Computed values

ZrGeO4 in I41/a by DFT (PBEsol) (remark: without LO-TO splitting) -> highest optical phonon frequency at Γ 766 cm⁻¹; vs experimental value: highest zone-centre phonon = 802 cm⁻¹ (powder, Raman spectroscopy)